Computed values

Q: What does PBEsol give for ordered Hg$_{0.75}$Zn$_{0.25}$Se$_{0.25}$S$_{0.25}$Te$_{0.5}$ in Cm?
A: The formation energy from the elements is -0.24 eV atom⁻¹.

Task: estimate the PBEsol result for N$_{6}$Ti$_{5}$V in C2/m.
Answer: formation energy from the elements -1.84 eV atom⁻¹

Q: What does PBEsol give for Ti5C2N3 in R-3m?
A: The formation energy from the elements is -1.57 eV atom⁻¹.

Q: What does PBEsol give for ordered Cd$_{0.5}$Zn$_{0.5}$Sn$_{0.25}$Ge$_{0.75}$O$_{3}$ in R3?
A: The formation energy from the elements is -1.58 eV atom⁻¹.

Q: What does PBE give for Lu$_{2}$O$_{3}$S$_{3}$Y$_{2}$ in C2?
A: The formation energy from the elements is -2.67 eV atom⁻¹.

Task: estimate the PBE result for ordered AlAs$_{0.75}$P$_{0.25}$ in P$\bar{4}$3m.
Answer: formation energy from the elements -0.52 eV atom⁻¹

Q: What does PBEsol give for ordered InP$_{0.5}$As$_{0.5}$ in R3m?
A: The formation energy from the elements is -0.19 eV atom⁻¹.

Q: What does PBEsol give for a two-dimensional crystal of Mo$_{2}$Se$_{8}$TaW?
A: The formation energy from the elements is -0.68 eV atom⁻¹.

Task: estimate the MACE-MPA-0 (machine-learned potential) result for STaTe$_{3}$W in Pm.
Answer: formation energy from the elements -0.38 eV atom⁻¹

Q: What does PET-OMat-S (machine-learned potential) give for MoN$_{6}$Ti$_{5}$ in C2/m?
A: The formation energy from the elements is -1.53 eV atom⁻¹.

Q: What does PET-OMAD-S+D3(BJ) (machine-learned potential) give for InGaSSe in P3m1?
A: The formation energy from the elements is -0.53 eV atom⁻¹.

Q: What does LAK give for HfO$_{8}$Ru$_{2}$Ta in C2/m (remark: doubtful: it includes the strain energy of another functional's geometry)?
A: The formation energy from the elements is -2.46 eV atom⁻¹.

Task: estimate the LDA result for BaSi$_{6}$ in Cmcm.
Answer: formation energy from the elements -0.16 eV atom⁻¹

Q: What does rev-vdW-DF2 give for 2H-SiC in P63mc (remark: doubtful: it includes the strain energy of another functional's geometry)?
A: The formation energy from the elements is -0.29 eV atom⁻¹.
Experimentally, SiC (cubic, beta, F-43m) has a formation enthalpy of -65.3 kJ/mol, or -0.338 eV/atom (298.15 K).

Task: estimate the r2SCAN result for Ge$_{2}$Ni$_{2}$Sr in I4/mmm (remark: doubtful: it includes the strain energy of another functional's geometry).
Answer: formation energy from the elements -0.52 eV atom⁻¹

Task: estimate the PBE result for As$_{2}$B$_{6}$N$_{3}$P in P31m.
Answer: formation energy from the elements 0.02 eV atom⁻¹

Task: estimate the MACE-MPA-0 (machine-learned potential) result for a two-dimensional crystal of ordered As$_{2}$S$_{1.5}$Se$_{1.5}$.
Answer: formation energy from the elements -0.10 eV atom⁻¹

Q: What does r2SCAN give for L12 LaPd$_{3}$ in Pm$\bar{3}$m?
A: The formation energy from the elements is -0.83 eV atom⁻¹.

Task: estimate the SevenNet-0 (machine-learned potential) result for Zn2AsBr in R3m.
Answer: formation energy from the elements -0.40 eV atom⁻¹

Q: What does PBEsol give for rock-salt SrS in Fm-3m (remark: doubtful: it includes the strain energy of another functional's geometry)?
A: The formation energy from the elements is -2.21 eV atom⁻¹.
In experiments on it, the formation enthalpy is -472.4 kJ/mol (298 K).

Task: estimate the r2SCAN result for Bi3SbTe6 in Pm (remark: doubtful: it includes the strain energy of another functional's geometry).
Answer: formation energy from the elements -0.22 eV atom⁻¹

Q: What does PBEsol give for lithium niobate-type MgO$_{3}$Ti?
A: The formation energy from the elements is -3.06 eV atom⁻¹.
Experimentally, MgO3Ti (R-3) has a formation enthalpy of -1570 kJ/mol (298 K, Kubaschewski's thermochemical tables).

Task: estimate the PBE+D3 result for a sheet of CuSnO2 in P4mm (1 layer) (remark: doubtful: it includes the strain energy of another functional's geometry).
Answer: formation energy from the elements -0.76 eV atom⁻¹

Q: What does PBE give for WMoGeSi3 in P4mm (remark: doubtful: it includes the strain energy of another functional's geometry)?
A: The formation energy from the elements is -0.25 eV atom⁻¹.

Q: What does PBE+D3(BJ) give for a two-dimensional crystal of Se$_{4}$SnTa in C2/m (1-layer)?
A: The formation energy from the elements is -0.45 eV atom⁻¹.

Task: estimate the PBEsol result for ordered Hf$_{0.25}$Zr$_{0.25}$Ti$_{0.5}$Si$_{2}$ in Cm.
Answer: formation energy from the elements -0.68 eV atom⁻¹

Task: estimate the TPSS result for NbS$_{2}$Se$_{2}$W in P$\bar{6}$m2 (remark: doubtful: it includes the strain energy of another functional's geometry).
Answer: formation energy from the elements -0.77 eV atom⁻¹

Q: What does AM05 give for ordered Cd$_{0.5}$Hg$_{0.5}$S$_{0.125}$Se$_{0.125}$Te$_{0.75}$ in Pmm2 (remark: doubtful: it includes the strain energy of another functional's geometry)?
A: The formation energy from the elements is -0.30 eV atom⁻¹.

Q: What does r²SCAN+rVV10 give for Hf$_{2}$O$_{8}$SnZr in Pmmm (remark: doubtful: it includes the strain energy of another functional's geometry)?
A: The formation energy from the elements is -3.41 eV atom⁻¹.

Q: What does PBEsol give for Cd$_{2}$HgSe$_{3}$Te$_{3}$Zn$_{3}$ in P31m?
A: The formation energy from the elements is -0.38 eV atom⁻¹.

Q: What does AM05 give for Hf$_{4}$IrSi$_{8}$TiZr$_{2}$ in Pm (remark: doubtful: it includes the strain energy of another functional's geometry)?
A: The formation energy from the elements is -0.82 eV atom⁻¹.

Task: estimate the PBEsol result for AuCu$_{3}$Sn$_{4}$ in P$\bar{3}$m1.
Answer: formation energy from the elements -0.11 eV atom⁻¹